With PBEsol, we obtain for hexagonal Nb4AlC2 [P63/mmc] a bulk modulus K of 207 GPa.
With r2SCAN, we obtain for cubic Co2AlGe [Fm-3m] a bulk modulus K of 197 GPa.
Calculations on hexagonal Lu4AlN3 [P63/mmc] with r2SCAN+rVV10 yield a bulk modulus K of 137 GPa.
Calculations on tetragonal RuNb7Si8O32 [I-42m] with r2SCAN yield a bulk modulus K of 213 GPa.
With r2SCAN+rVV10, we obtain for BeCr2O4 [Pnma] a bulk modulus K of 228 GPa.
Calculations on YW15C16 [Fmm2] with r2SCAN yield a bulk modulus K of 367 GPa.
Calculations on rhombohedral PbGa2I6 [R3] with r2SCAN+rVV10 yield a bulk modulus K of 11 GPa.
Calculations on SrNdNi2Ge4 [Amm2] with r2SCAN yield a bulk modulus K of 91 GPa.
With r2SCAN, we obtain for monoclinic PrCuS2 [P21/c] a bulk modulus K of 78 GPa.
Calculations on GdCo2Ni2B [Cmm2] with r2SCAN yield a bulk modulus K of 163 GPa.
Calculations on cubic MgAg2In [Fm-3m] with r2SCAN yield a bulk modulus K of 80 GPa.
With r2SCAN, we obtain for Bi10Mo3O24 [C2] a bulk modulus K of 62 GPa.
Calculations on MgHgSeS [R3m] with r2SCAN+rVV10 yield a bulk modulus K of 55 GPa.
Calculations on Ca23NiHf4O32 [Cmmm] with r2SCAN yield a bulk modulus K of 110 GPa.
With r2SCAN, we obtain for wurtzite LiBr [P63mc] a bulk modulus K of 21 GPa. Experimentally, LiBr (Fm-3m) has a bulk modulus of 26.3 GPa (4.2 K).
Calculations on monoclinic Mg3Au6Cd [P21/m] with r2SCAN yield a bulk modulus K of 104 GPa.